Simulation summary

- Au (space group P-3m1): r2SCAN+rVV10 calculated energy band gap 0.0 eV; vs measured: Au (phase not stated): band gap = 0 eV (a metal, no gap)
- CsK(SH)(SeH) (space group #11): HSE06 calculated energy band gap 3.9 eV
- Ba2CaBeO4 (space group P21/c): HSE06 calculated energy band gap 4.6 eV
- Mg10(CN2)9BrCl (space group P2/m): HSE06 calculated energy band gap 3.9 eV
- Li2BaGe2N4 (space group #83): r2SCANh calculated energy band gap 2.3 eV
- TiSn2O6 (space group #35): an optimally tuned hybrid with spin-orbit coupling calculated energy band gap 4.4 eV
- Zn3As2S2 (space group #141): r2SCAN+rVV10 calculated energy band gap 0.0 eV
- RaTiN2 (space group #129): HSE06 calculated energy band gap 1.5 eV
- MoO3 (space group #60): HSEsol calculated energy band gap 2.6 eV; vs measured: MoO3 (Pnma): optical gap = 3.05 eV (direct edge, optical spectra)
- SrBeF4 (space group #14): HSE06 calculated energy band gap 10.0 eV
- Ba2BiGaO6 (space group #225): r2SCAN+rVV10 calculated energy band gap 0.0 eV
- CuTi12N10 (space group P2/m): r2SCAN calculated energy band gap 0.0 eV
- Ca2BiTaO6 (space group R3): HSE06 calculated energy band gap 4.5 eV
- Sr11Pb4Ti10O35 (space group #1): HSE06 calculated energy band gap 2.9 eV
- ordered Mg0.75Zn0.25O (space group #221): DD-r2SCANH with spin-orbit coupling calculated energy band gap 5.9 eV
- tetragonal Al2S3: HSE06+D3 calculated energy band gap 2.6 eV; vs measured: Al2S3 (α, P61): band gap = 4.1 eV (300 K)
- SnNbO4 (space group #65): r2SCAN+rVV10 calculated energy band gap 0.5 eV
- β-GaTe: r2SCAN+rVV10 calculated energy band gap 0.7 eV; vs measured: GaTe (P63/mmc): smallest direct gap = 1.45 eV (film, optical transmission)
- LiCa3AlAs2S2 (space group P2/m): HSE06 calculated energy band gap 1.7 eV
- Cu2ZnGeTe4 (space group #82): HSE06 calculated energy band gap 0.6 eV
- Hf2O2SeS (space group #99): HSE06 calculated energy band gap 1.8 eV
- Si7O4N2 (space group P21): HSE06 calculated energy band gap 2.4 eV
- KY3In2Se6 (space group #12): r2SCAN calculated energy band gap 1.3 eV
- NaLi3TiTeSe3 (space group #62): an optimally tuned hybrid with spin-orbit coupling calculated energy band gap 3.6 eV